Sc₇Sn₂B₁₀ in P6̄m2 by PBE => bulk modulus 141 GPa
YAuSi in P6₃/mmc, compare: elements by RPBE => volume in RPBE 21.35 Å³ per atom, formation energy in RPBE -0.822 eV per atom; vs experimental value: YAuSi (P63mc): volume 20.03 Å³/atom (diffraction)